- Ti3NbN2 [Imma, No. 74]: optB88-vdW (remark: doubtful: it includes the strain energy of another functional's geometry) E_form -1.3 eV atom⁻¹
- NiPdSi2 [P4mm]: RPA@r²SCAN E_form -0.4 eV atom⁻¹
- HgCdSeTe [Fmm2, No. 42]: DFT-r2SCAN E_form -0.4 eV atom⁻¹
- Pb2SnSiP4 [I-4, No. 82]: DFT-r2SCAN E_form 0.0 eV atom⁻¹
- ScAl2BN4 [R3m]: DFT-PBEsol E_form -1.1 eV atom⁻¹
- Ge3Si6C [R3m]: PET-OMAD-S (machine-learned potential) E_form 0.2 eV atom⁻¹
- Pb3Zn5S6Te2 [P3m1, No. 156]: PET-OMAD-S (machine-learned potential) E_form -0.5 eV atom⁻¹
- Co2Mn [I4/mcm, No. 140]: DFT-HSE06 (remark: doubtful: it includes the strain energy of another functional's geometry) E_form 1.0 eV atom⁻¹
- ZnTiF6 [P-31c]: SevenNet-0 (machine-learned potential) E_form -3.0 eV atom⁻¹
- Y2PbC [P6_3/mmc, No. 194]: DFT-r2SCAN E_form -0.7 eV atom⁻¹
- Au5Zn [P-62m, No. 189]: DFT-PBEsol E_form -0.1 eV atom⁻¹
- Cu3Ag3Sn2Bi2 [Pm, No. 6]: optB88-vdW (remark: doubtful: it includes the strain energy of another functional's geometry) E_form 0.1 eV atom⁻¹
- SrScNi2Ga2 [P-3m1]: r²SCAN+rVV10 E_form -0.5 eV atom⁻¹
- WMoCo [P3m1]: DFT-r2SCAN E_form 0.4 eV atom⁻¹
- FrCsPtH2 [P4/mmm]: DFT-PBEsol E_form -0.3 eV atom⁻¹
- ScAl2Ga2N5 [C2, No. 5]: DFT-HSE06 E_form -1.2 eV atom⁻¹
- AuNiSn4 [I-4m2, No. 119]: WC (remark: doubtful: it includes the strain energy of another functional's geometry) E_form 0.0 eV atom⁻¹
- In3BAs2Sb2 [P3m1]: DFT-r2SCAN E_form 0.1 eV atom⁻¹
- AuAgCu2In2 [P3m1, No. 156]: DFT-r2SCAN E_form 0.0 eV atom⁻¹
- TiNbRh6Pb4 [Cmmm, No. 65]: DFT-r2SCAN E_form -0.2 eV atom⁻¹
- Pt5Al3 [Pbam, No. 55]: DFT (LDA) (remark: doubtful: it includes the strain energy of another functional's geometry) E_form -1.0 eV atom⁻¹ [measured: formation enthalpy = -704 kJ/mol (quoted from the de Boer and Pretorius compilations)]
- AuGa [Pnma, No. 62]: PET-MAD-S 1.6 (machine-learned potential) E_form -0.2 eV atom⁻¹
- Ta4Al2CN [P-31m, No. 162]: DFT-PBEsol E_form -0.7 eV atom⁻¹
- MgInSnPb [P4mm]: SevenNet-l3i5 (machine-learned potential) (remark: doubtful: it relaxed to a cell whose proportions differ from the given one's by over 8%) E_form 0.0 eV atom⁻¹
- Ga3AlP4 [Cm, No. 8]: DFT (LDA) E_form -0.5 eV atom⁻¹
- MnRuIrGa [R3m]: DFT-PBEsol E_form -0.3 eV atom⁻¹
- Sc6ZrTa [Pmm2]: MACE-MPA-0 (machine-learned potential) E_form 0.1 eV atom⁻¹
- Mg2SSe [I-42d, No. 122]: AM05 E_form -1.3 eV atom⁻¹
- Tb3Cr4Ni9C2 [P6/mmm, No. 191]: DFT-PBE E_form -0.1 eV atom⁻¹
- V3Se2Te4 [P-6m2, No. 187]: r²SCAN+rVV10 E_form -0.5 eV atom⁻¹
- Al7Ni5 [Pmm2, No. 25]: DFT-HSE06 (remark: doubtful: it includes the strain energy of another functional's geometry) E_form -0.4 eV atom⁻¹
- HfTiS3Se [Cm, No. 8]: rev-vdW-DF2 E_form -1.5 eV atom⁻¹